Simulation summary

L11 CuPt, neutral copper vacancy (V(Cu)), 32-atom host supercell | DFT-PBEsol (remark: doubtful) | electronic density of states near the Fermi level (within about 0.4 eV) 0.553 states/eV per atom
lanthanum silver oxysulfide (100) (P4/nmm), thickness t = 8.1 Å | DFT-PBEsol | electron affinity (EA) 2.84 eV
β-Sn3N4 (P63/m), (0001) surface, 6.9 Å film | PBE+D3 | ionization potential 5.80 eV; vs expt.: Sn3N4 (Fd-3m): ionisation energy = 5.9 eV (film)
HfTiGeSi3 (C2), (100) surface, 8.6 Å film | DFT-PBE | work function φ 4.07 eV
Ni2Au2In3Sn3 (P3m1) | DFT-PBE | electronic density of states near the Fermi level (within about 0.4 eV) 0.344 states/eV per atom
HfO6SnSr2 (I4/m), aluminum atom occupying a tin lattice site (Al(Sn)), substitution level 1/4 | DFT-PBEsol (remark: doubtful) | substitutional energy -1.13 eV
RuPdGe2 (Pmn21) | DFT-r2SCAN | lattice parameter along the a axis 3.233 Å | unit-cell parameter b 5.753 Å | length of lattice vector c 6.577 Å | density ρ 9.576 g/cm^3 | average distance from each atom to its closest neighbor 2.476 Å | shortest interatomic contact 2.454 Å
CaCdBr4 (P2/m), sheet, 3 layers | HSE06@PBE | theoretical electronic band gap 4.28 eV
InGaSe2 (R3m), sheet, 1 layer | PBE+D3(BJ) | average distance from each atom to its closest neighbor 2.572 Å | out-of-plane distance between the outermost atoms 5.131 Å | lattice parameter along the a axis 3.889 Å
GaAl2N2As (I-4m2), (100) surface, 8.4 Å film | DFT (LDA) | surface formation energy 1.02 J m⁻²
CN3Zr4 (Pmmm), neutral carbon vacancy (V(C)), 32-atom cell, μi = μi(pure element) | DFT (LDA) (remark: doubtful: it includes the strain energy of another functional's geometry) | formation enthalpy 1.65 eV
B2 ruthenium aluminide (110) (Pm-3m), thickness t = 10.5 Å | SevenNet-0 (machine-learned potential) | surface formation energy 2.41 J m⁻²